Simulation summary

## La4Ni2C5 [Pmm2]
DFT (r2SCAN) results
second-order elastic constant C44: 51.1 GPa
second-order elastic constant C55: 37.5 GPa
second-order elastic constant C66: 51.1 GPa

## ScRhIn [P-62m]
DFT (r2SCAN) results
second-order elastic constant C11: 174 GPa
second-order elastic constant C12: 130 GPa
second-order elastic constant C13: 88.8 GPa
second-order elastic constant C33: 133 GPa
second-order elastic constant C44: 51.9 GPa

## C4H20MnN2O10S2 [P-1]
r2SCAN+U+rVV10 results
second-order elastic constant C44: 7.9 GPa
second-order elastic constant C55: 17.5 GPa
second-order elastic constant C66: 18.1 GPa
second-order elastic constant C14: -6.4 GPa
second-order elastic constant C15: -8.2 GPa
second-order elastic constant C16: 5.9 GPa

## C3H5BrN2O [No. 14]
r2SCAN+rVV10 results
second-order elastic constant C44: 9.5 GPa
second-order elastic constant C55: 10.6 GPa
second-order elastic constant C66: 7.8 GPa
second-order elastic constant C15: -1.7 GPa
second-order elastic constant C25: 1.9 GPa
second-order elastic constant C35: -6.9 GPa

## n-decane (C10H22)
r2SCAN+rVV10 results
second-order elastic constant C11: 17.6 GPa
second-order elastic constant C12: 3.0 GPa
second-order elastic constant C13: 6.8 GPa
second-order elastic constant C22: 17.6 GPa
second-order elastic constant C23: 5.4 GPa
second-order elastic constant C33: 34.5 GPa

## SiSb [No. 12]
r2SCAN+rVV10 results
second-order elastic constant C46: 13.1 GPa

## C16H16CdO10S [C2]
r2SCAN+rVV10 results
second-order elastic constant C46: 3.5 GPa

## hexagonal pentatitanium trisilicide
DFT (r2SCAN) results
second-order elastic constant C11: 301 GPa
second-order elastic constant C12: 116 GPa
second-order elastic constant C13: 54.8 GPa
second-order elastic constant C33: 285 GPa
second-order elastic constant C44: 102 GPa
measured: C11 285 GPa (hexagonal Ti5Si3, 298 K), C12 106 GPa (single crystal, rectangular parallelepiped resonance), C13 53.4 GPa (single crystal, rectangular parallelepiped resonance), C33 268 GPa (hexagonal Ti5Si3, 298 K), C44 93 GPa (hexagonal Ti5Si3, 298 K)